Calculated properties

crystal; symmetry; system; functional; calculated smallest direct gap [eV]; experiment
NaTlZnS2; C2/m; on the lattice of NaTlCdS2; DD-r2SCANH+SOC; 2.554; -
NaIn₂ClBr₂; I4/mmm; -; GW (G₀W₀@r2SCAN); 3.061; -
PbO; Fm3̄m; -; HSE06 hybrid DFT; 0.172; PbO (P4/nmm): smallest direct gap 2.84 eV (300 K, optical absorption)
Cs₂LaBiS₄; P2/m; constrained to the Cs₂LaBiSe₄ lattice; TPSSh; 2.675; -
RbSrSbCl₆; P312; constrained to the RbCaSbCl₆ lattice; r2SCAN meta-GGA; 3.872; -
ScAlN₂; R3m; -; HSE06 hybrid DFT; 4.373; -
YZnSbO; P4/nmm; -; AM05; 0.708; -
IrSiSe; P21/c; -; r2SCAN+rVV10; 1.387; -
Ca₂BiIO₆; R3; -; HSE06 hybrid DFT; 2.980; -
Sr2MgI6; C2/m; -; r2SCAN+rVV10; 3.788; -
epsilon-InSe; P-6m2; -; r2SCANh; 1.295; band gap 1.31 eV (4 K, near-band-edge photoluminescence peak)
zinc-blende CdSe; F-43m; -0.8% uniaxial strain along [111]; DFT (PBEsol); 0.450; unstrained CdSe (zincblende, F-43m): band gap 1.7 eV (300 K)